DFT results

| crystal | space group | case | theory | remark | result | measured |
|---|---|---|---|---|---|---|
| manganese mononitride | No. 139 | (001) biaxial strain, ε_∥ = +2%, ε_⊥ = 0 | DFT-PBEsol | - | magnetic moment 0.00 μ_B/atom | - |
| Fe1 Ni5 | No. 47 | +2.25% [001]/[010] shear strain | DFT (LDA) | - | calculated band-gap energy 0.00 eV | - |
| MoAs | Cmcm | - | DFT-r2SCAN | - | mean atomic volume 15.8 Å3/atom | - |
| Co4 Cu1 Se8 | No. 216 | -1% isotropic strain within the (111) plane | DFT-r2SCAN | - | mean atomic volume 18.4 Å3/atom | - |
| Cd1 Pb2 Se1 Te2 | No. 139 | - | PET-OMat-S (machine-learned potential) | - | ΔH_f -0.39 eV atom⁻¹ | - |
| Cr1 Rh9 V2 | No. 123 | - | DFT-PBEsol | - | lowest zone-center optical phonon frequency (negative if imaginary) 108.8 1/cm | - |
| Mo1 S2 Se4 Te2 W3 | No. 156 | - | rev-vdW-DF2 | - | ΔH_f -0.52 eV atom⁻¹ | - |
| BaTiSe3 | P63/mmc | +2% uniaxial strain along [0001] | DFT-r2SCAN | - | average transverse strain -0.307 % | - |
| phi-AgIn2 | I4/mcm | - | DFT-PBEsol | - | DOS near E_F (about ±0.2 eV) 0.391 states/eV per atom | - |
| As1 Bi1 Cd2 Rb2 | No. 99 | - | DFT-PBEsol | - | calculated band-gap energy 0.00 eV | - |
| Al2 La4 O1 | No. 139 | - | DFT-PBEsol | - | elastic constant C33 70.95 GPa; elastic constant C44 2.69 GPa; Poisson's ratio (Hill) 0.391; polycrystalline longitudinal sound velocity 3.698 km s⁻¹; transverse wave speed c_T in a polycrystalline solid 1.567 km s⁻¹; elastic-constant Debye temperature T_D 175.1 K | - |
| Na2GaH5 | P4/mmm | - | SCAN | - | mean atomic volume 12.2 Å3/atom | - |
| ScPtCuGa | F-43m | - | DFT-HSE06 | - | ΔH_f -0.83 eV atom⁻¹ | - |
| WCl3Br | C2/m | at 0.5 GPa | vdW-DF-C09 | - | calculated band-gap energy 0.00 eV | - |
| Be3 Se5 Te1 Zn3 | No. 156 | - | DFT-PBEsol | - | harmonic average of the effective mass of holes over crystal directions 0.303 mₑ; G_VRH 33.66 GPa; VRH-averaged elastic modulus E 86.42 GPa; elastic constant C11 110.8 GPa; elastic constant C12 43.97 GPa | - |
| PbCd2ZnSe4 | Cm | -0.8% biaxial strain in the (010) plane | DFT-PBEsol | - | ΔE vs. the undeformed cell 0.850 meV/atom; mean biaxial stress (tension positive) -0.529 GPa | - |
| erbium dialuminide | No. 227 | - | DFT-PBEsol | - | magnetic moment 0.83 μ_B/atom | saturation moment per atom 2.37 μB (MgCu2 type (C15), 0 K) |
| copper aluminum diselenide | No. 194 | - | M06-2X | - | calculated band-gap energy 4.00 eV | CuAlSe2 (I-42d): band gap 2.61 eV (diffuse reflectance) |
| In2 Ni5 Pb1 | No. 139 | - | PET-OMat-S (machine-learned potential) | without LO-TO splitting | ω_max(Γ) 233 1/cm | - |
| Ga5 In2 P7 | No. 160 | - | AM05 | - | conduction-band effective mass 0.18 mₑ | - |
| As3 Ga2 In3 Sb2 | No. 119 | - | PET-MAD-S 1.6 (machine-learned potential) | - | lowest zone-center optical phonon frequency (negative if imaginary) 42.16 1/cm | - |
| C6 Si2 Ta3 Ti1 | No. 156 | - | MS-PBEl | - | DOS near E_F (about ±0.4 eV) 0.248 states/eV per atom | - |
| δ-titanium hydride | - | - | PET-MAD-S 1.6 (machine-learned potential) | - | lowest zone-center optical phonon frequency (negative if imaginary) 1151 1/cm | - |
| Ni8 Zr1 | No. 139 | keeping the ZrIr8 lattice | DFT-PBEsol | - | magnetic moment 0.32 μ_B/atom | - |
| Bi2 Ru1 | No. 58 | - | PET-OMat-S (machine-learned potential) | - | mean atomic volume 24.7 Å3/atom | - |
| Al2 Cu4 Ni1 Ti1 | No. 47 | +1% isotropic strain within the (010) plane | DFT-HSE06 | - | calculated band-gap energy 0.00 eV | - |
| vanadium disilicide | No. 139 | keeping the VGe2 lattice | DFT-r2SCAN | - | elastic-constant Debye temperature T_D 653.3 K | unstrained VSi2 (P6222): Debye temperature 660 K (calorimetric, low-temperature specific heat) |
| Al1 Fe6 Ir1 | No. 166 | - | r2SCAN+rVV10 | - | calculated band-gap energy 0.00 eV | - |
| TlVBr6 | F-43m | - | HSEsol | - | strong-absorption onset (α = 10 μm⁻¹) 1.721 eV; spectral reflectance at 589 nm 50.25 %; n(589 nm) 2.724; extinction coefficient k at 589 nm 2.835; n(193 nm) 1.441; extinction coefficient k at 193 nm 1.383 | - |
| B20 manganese monosilicide | - | +1.5% uniaxial deformation along [001], cell otherwise fixed | DFT-r2SCAN | - | magnetic moment 1.04 μ_B/atom | unstrained MnSi (P213): saturation moment per atom 0.2 μB (magnetization measurement) |
| Mg2Zn4Se4TeS | Cm | - | DFT-HSE06 | - | calculated band-gap energy 2.58 eV | - |
| alpha-nitrogen | No. 205 | - | rev-vdW-DF2 | doubtful: the pseudopotential, basis or grid may have caused an error | mean atomic volume 20.8 Å3/atom | - |